Simulation summary

With PET-MAD-S 1.6 (machine-learned potential), we obtain for Na3AsSe3 [P2_13, No. 198] (-2.4% (001) biaxial strain) an E(ε) − E(0) of 3.780 meV atom⁻¹ and an average in-plane stress (σ_xx + σ_yy)/2 (tensile > 0) of -1.052 GPa.
Calculations on Cd2Co3Ni3C2 [P-4m2, No. 115] with DFT-PBEsol yield an average volume per atom of 10.9 Å^3/atom.
Experiment gives unstrained MgSiO3 (Pbca) a volume of 10.41 Å³/atom (diffraction). Calculations on MgSiO3 [R32] (-2.4% uniaxial strain along [1-100]) with rigid-ion Morse (force field) yield an average volume per atom of 9.0 Å^3/atom.
Calculations on ordered PtNiSi0.5Ge1.5 [Pm, No. 6] with DFT (r2SCAN) yield an average volume per atom of 14.6 Å^3/atom.
Calculations on ScGaAlN3 [P3m1, No. 156] with PET-OMat-S (machine-learned potential) (remark: without LO-TO splitting) yield a top zone-centre optical mode of 726 cm-1.
With DFT-PBEsol, we obtain for ScMnC2 [R-3m, No. 166] an average volume per atom of 9.9 Å^3/atom.
Calculations on ordered Sn0.25Si0.75C [P3m1, No. 156] (+1.5% (0001) biaxial strain) with PET-OMAD-S (machine-learned potential) yield an average volume per atom of 12.0 Å^3/atom.
With PET-MAD-S 1.6 (machine-learned potential), we obtain for ordered GaP0.5As0.5 [P3m1, No. 156] (P3m1 configuration, 33% heteroatomic pairs) an average volume per atom of 21.5 Å^3/atom.
With PET-OMat-S (machine-learned potential), we obtain for delta-Pd2Al3 [P-3m1, No. 164] (-3% (11-20) biaxial strain) an E(ε) − E(0) of 23.80 meV atom⁻¹ and an average in-plane stress (σ_xx + σ_yy)/2 (tensile > 0) of -8.288 GPa.
Calculations on LaZn [Pm-3m, No. 221] with r2SCAN+rVV10 yield an electronic density of states near the Fermi level (within about 0.2 eV) of 0.992 states/eV per atom and a ⟨v_F⟩ of 4.121 10⁵ m/s.
With DFT-PBEsol, we obtain for hcp Cu (remark: doubtful) a relative energy E_rel (reference: I4/mmm structure) of -32.09 meV atom⁻¹.
With DFT (r2SCAN), we obtain for YSc2N3 [Immm, No. 71] an average volume per atom of 12.6 Å^3/atom.
Calculations on ordered MoSSe0.5Te0.5 [P3m1, No. 156] with DFT (LDA) yield an average volume per atom of 19.2 Å^3/atom.
Calculations on BN [P-6m2] (+2% biaxial strain in the (0001) plane) with rev-vdW-DF2 yield a lowest zone-center optical phonon frequency (negative if imaginary) of 53.58 cm-1.
Calculations on MgCu2-type LuAl2 with MS2 yield an electronic density of states near the Fermi level (within about 0.2 eV) of 0.571 states/eV per atom.
In the lab, Bi2WO6 (Pca21) shows a volume of 13.53 Å³/atom (296 K, diffraction). Calculations on Bi2WO6 [Aea2, No. 41] with SevenNet-0 (machine-learned potential) yield an average volume per atom of 14.5 Å^3/atom.
Calculations on ordered Si0.5Ge0.25Sn0.25 [Pmm2, No. 25] (-2.4% (001) biaxial strain) with WC yield an E(ε) − E(0) of 10.80 meV atom⁻¹ and an average in-plane stress (σ_xx + σ_yy)/2 (tensile > 0) of -2.960 GPa.
With DFT-PBE, we obtain for YAlN2 [R-3m, No. 166] a theoretical direct gap E_g,dir of 2.106 eV.
With DFT-PBEsol, we obtain for ordered In0.5Al0.5P [Ima2, No. 46] a formation enthalpy of -0.37 eV/atom.
With DFT (LDA), we obtain for MoCoNiSi6 [I4mm] (+3% biaxial strain in the (001) plane, other dimensions held) an electronic density of states near the Fermi level (within about 0.2 eV) of 0.385 states/eV per atom.
With DFT-PBE, we obtain for ErNdNiP2 [P6_3mc, No. 186] a formation enthalpy of -1.35 eV/atom.
With DFT (r2SCAN), we obtain for VNiP [F-43m] an average volume per atom of 13.3 Å^3/atom.
With LAK, we obtain for AgAl [Cmmm, No. 65] an electronic density of states near the Fermi level (within about 0.2 eV) of 0.232 states/eV per atom and a ⟨v_F⟩ of 11.21 10⁵ m/s.
Calculations on Sr2SnS4 [Ama2] (+2% uniaxial strain along [100], other dimensions held) with HSE06@PBE yield a theoretical energy band gap of 3.50 eV.